DFT results

Task: estimate the r2SCAN result for a neutral interstitial O atom (O_i) in Si3Sn2 in Cm, No. 8 (30-site supercell).
Answer: DOS within ~0.4 eV of EF 0.155 states/eV per atom

Q: What does PET-OMat-S (machine-learned potential) give for a (101) slab of Fe2GdSb2 in I4/mmm, No. 139 (3.8 Å slab)?
A: The specific surface energy is 0.65 J m⁻².

Task: estimate the PBEsol result for PbSnTe2 in P4/mmm.
Answer: lattice parameter a 4.505 angstrom and lattice parameter c 6.371 angstrom

Q: What does PBE give for the (110) surface of GeSiO4 in C2221 (5.1 Å film)?
A: The ionization potential (IP) is 8.41 eV.

Task: estimate the LDA+U result for anatase (O2Ti).
Answer: calculated direct band gap 2.814 eV
Experiment gives it a smallest direct gap of 3.98 eV (anatase, experiment quoted from earlier work).

Task: estimate the vdW-DF2 result for a sheet of GeSb2Se4 in R3m, No. 160 (1L nanosheet).
Answer: cleavage energy Ecl 0.33 J m⁻²

Task: estimate the PBEsol result for In4O9Sc2 in Cm, No. 8.
Answer: average electron effective mass 0.26 m0

Task: estimate the PBEsol result for a Sb dopant on a Si site (Sb_Si) in Fe2Si in I4/mmm, No. 139 (1 of 9 replaced) (remark: doubtful).
Answer: energy of substitution 3.18 eV

Task: estimate the HSE06 result for a sheet of BiGeSbSe4 (remark: doubtful).
Answer: EA 4.66 eV

Q: What does r2SCAN give for BiSbTe3 in P2/m, No. 10?
A: The reciprocal of the direction-averaged inverse hole effective mass is 0.065 m0.
Measurements on BiSbTe3 (R-3m) find a hole mass of 0.14 m_e (single crystal, cyclotron mass, field normal to sample surface, p-type metallic sample, Shubnikov-de Haas oscillations).

Task: estimate the SevenNet-0 (machine-learned potential) result for HfN2OTi2 in I4mm, No. 107.
Answer: lowest zone-centre optic mode frequency (negative when imaginary) 57.88 cm^-1

Task: estimate the LDA result for Cd2SeTe in R3m, No. 160.
Answer: calculated energy of the lowest unoccupied state relative to the highest occupied state 0.000 eV

Task: estimate the rev-vdW-DF2 result for a (010) slab of Ge3SSeTe in Cm, No. 8 (8.0 Å slab) (remark: doubtful: it includes the strain energy of another functional's geometry).
Answer: specific surface energy 0.38 J m⁻²

Q: What does PBEsol+D3 give for a sheet of Bi2Cu3 in P-3m1, No. 164 (2 ML) (remark: doubtful)?
A: The DOS within ~0.2 eV of EF is 0.393 states/eV per atom.

Q: What does r2SCANh give for a (11-20) slab of GePt2SiTi2 in R3m, No. 160 (10.4 Å slab)?
A: The calculated electronic band gap is 0.55 eV.

Task: estimate the PBE result for Cd12S2Se9Te in Cm, No. 8.
Answer: average electron effective mass 0.06 m0

Q: What does rev-vdW-DF2 give for GeSb2Te4 in R3m, No. 160?
A: The mean atomic volume is 31.2 A^3/atom.

Task: estimate the LDA result for a neutral Ga-on-Se antisite in a sheet of GaSe (32-atom cell) (remark: doubtful).
Answer: ionization potential (IP) 4.80 eV

Q: What does r2SCAN give for a (100) slab of Mg3O5Zn2 in C2/m, No. 12 (8.6 Å slab)?
A: The vacuum work function is 5.13 eV.

Task: estimate the PBEsol result for a (010) film of CaMgSi (around 9 Å in thickness).
Answer: ionization potential (IP) 3.35 eV

Q: What does MS2 give for Ta2CrWN4 in Pm (remark: doubtful: it includes the strain energy of another functional's geometry)?
A: The excess enthalpy over a mechanical mixture of P-6m2 TaWN2 and P-6m2 TaCrN2 is -56.88 meV per atom.

Q: What does HSE06 give for MoSeTe in P6_3mc, No. 186?
A: The calculated maximum gap around the Fermi energy is 1.111 eV and the calculated energy of the lowest unoccupied state relative to the highest occupied state is 1.111 eV.

Task: estimate the r2SCAN result for a neutral Si monovacancy (V_Si) (site 7 of 8) in HfSi8TiZr2 in Cm, No. 8 (36-site supercell).
Answer: average nearest-neighbor outward relaxation at the defect site 0.012 angstrom and maximum host-atom displacement 0.085 angstrom

Q: What does HSE06@PBE give for Ag2BaO4Zr in C2/m, No. 12?
A: The calculated electronic band gap is 3.39 eV.

Task: estimate the r2SCAN result for a B dopant on a Si site (B_Si) (site 2 of 2) in 4H-CSi (1 of 16 replaced).
Answer: energy of substitution 2.65 eV

Task: estimate the LDA result for B2 AgSc (remark: doubtful: it includes the strain energy of another functional's geometry).
Answer: E_f -0.31 eV atom⁻¹
As measured, it has a formation enthalpy of -52.5 kJ/mol, or -0.272 eV/atom.

Task: estimate the PBE+D3(BJ) result for a sheet of AsP2Sb in P1, No. 1 (3 ML) (remark: doubtful).
Answer: vacuum work function 3.66 eV

Task: estimate the r2SCAN result for a Ga dopant on a Si site (Ga_Si) (next to 4 Si) in Si7Sn in P-43m, No. 215 (1 of 28 replaced) (remark: doubtful).
Answer: energy of substitution 0.29 eV

Task: estimate the PBE result for a (110) slab of Heusler Co2FeGe (8.0 Å slab).
Answer: DOS within ~0.2 eV of EF 0.565 states/eV per atom, spin polarization P close to the Fermi level -14.54 % and largest atomic spin magnetic moment 2.881 Bohr magnetons

Task: estimate the PET-OMat-S (machine-learned potential) result for AlAs3Ga2 in Imm2, No. 44.
Answer: mean atomic volume 23.7 A^3/atom

Q: What does vdW-DF-cx give for Se2V in P-3m1, No. 164 (remark: not the ground state)?
A: The DOS within ~0.2 eV of EF is 0.648 states/eV per atom, the ⟨vF⟩ is 3.247 10⁵ m/s, the spin polarization P close to the Fermi level is -1.08 % and the largest atomic spin magnetic moment is 0.544 Bohr magnetons.

Task: estimate the PW91 result for a neutral Mo-on-Ga antisite defect (Mo_Ga) in GaMo6Sb in Pm-3, No. 200 (pure-element reservoirs, 32-atom supercell) (remark: doubtful: it includes the strain energy of another functional's geometry).
Answer: energy of formation 1.49 eV